DFT results

* tetragonal Bi2O2ClBr (P4mm): rev-vdW-DF2 volume 20.0 Å³/atom
* orthorhombic Mg2RhIn (Cmcm): AM05 volume 17.5 Å³/atom
* orthorhombic Sc4Zn6SiGe (Fmm2): LDA volume 16.0 Å³/atom
* monoclinic Fe2Co3PdPt (Cm): PET-OMat-S (machine-learned potential) volume 12.6 Å³/atom
* VMoNi14 (Imm2): SevenNet-l3i5 (machine-learned potential) volume 11.1 Å³/atom
* cubic HfZrRuCo (F-43m): PET-OMat-S (machine-learned potential) volume 16.8 Å³/atom
* orthorhombic CaH2F4 (Fddd): HSE volume 10.8 Å³/atom
* tetragonal AgSn (I4/m): GGA-PBEsol volume 21.9 Å³/atom
* tetragonal TiNiCu2 (P4/nmm): EAM (force field) (remark: doubtful: it relaxed to a cell whose proportions differ from the given one's by over 8%) volume 13.3 Å³/atom
* cadmium metagermanate ilmenite (R-3): GGA-PBEsol volume 11.4 Å³/atom; vs experimental value: CdGeO3 (C2/c): volume 12.98 Å³/atom (diffraction)
* L12 triiron aluminide (Pm-3m): HSE03 volume 12.9 Å³/atom
* trigonal BaGa2Ge2 (P-3m1): SevenNet-l3i5 (machine-learned potential) volume 25.7 Å³/atom
* orthorhombic Ta6Mo2W3Co (Immm): HSE12 volume 16.3 Å³/atom
* ZrW2O8 (C2/m): PET-MAD-S 1.6+D3(BJ) (machine-learned potential) (remark: doubtful: it relaxed to a cell whose proportions differ from the given one's by over 8%) volume 14.9 Å³/atom; vs experimental value: ZrW2O8 (P213): volume 17.44 Å³/atom (diffraction)
* orthorhombic Zr5Ti3Pd2Au2 (Imm2): r2SCAN+SOC volume 19.1 Å³/atom
* cubic MoCrMnAl (F-43m): SevenNet-0 (machine-learned potential) volume 13.3 Å³/atom
* Ag2Cu7 (I4/mmm): MEAM (force field) (remark: doubtful: it relaxed to a cell whose proportions differ from the given one's by over 8%) volume 12.9 Å³/atom
* cubic V3P (Pm-3n): GGA-PBEsol volume 11.9 Å³/atom
* Al2SiS (I-42d): r2SCAN+D4 volume 21.4 Å³/atom
* monoclinic Cs6P2Se5S (Cm): GGA-PBEsol volume 35.5 Å³/atom
* Co2Pd4NiPt (Pm): GGA-PBEsol volume 13.3 Å³/atom
* cubic TiCrMnAl (F-43m): GGA-PBEsol volume 13.2 Å³/atom
* Ag2Al (C2/m): PET-OMat-S (machine-learned potential) volume 17.0 Å³/atom
* hexagonal barium platinate (P63mc): r²SCAN volume 15.7 Å³/atom
* tetragonal SnCdHg2S4 (I-4): PET-OMAD-S (machine-learned potential) volume 27.0 Å³/atom
* orthorhombic Ca2IrRhZn4 (Amm2): r²SCAN volume 18.9 Å³/atom
* monoclinic Y2CoSi2 (C2/m): GGA-PBEsol volume 18.2 Å³/atom
* rhombohedral Sc2SbS (R-3m): SevenNet-l3i5 (machine-learned potential) volume 21.5 Å³/atom
* triclinic MgBeSi2AsP3 (P1): PET-OMAD-S (machine-learned potential) volume 19.1 Å³/atom
* La4Pt4MgIn (P4/m): r²SCAN volume 24.8 Å³/atom
* tetragonal Cs2BaSrTe2F2 (P4mm): HSE volume 33.3 Å³/atom
* orthorhombic ZrPdBi (Pmma): rev-vdW-DF2 volume 24.0 Å³/atom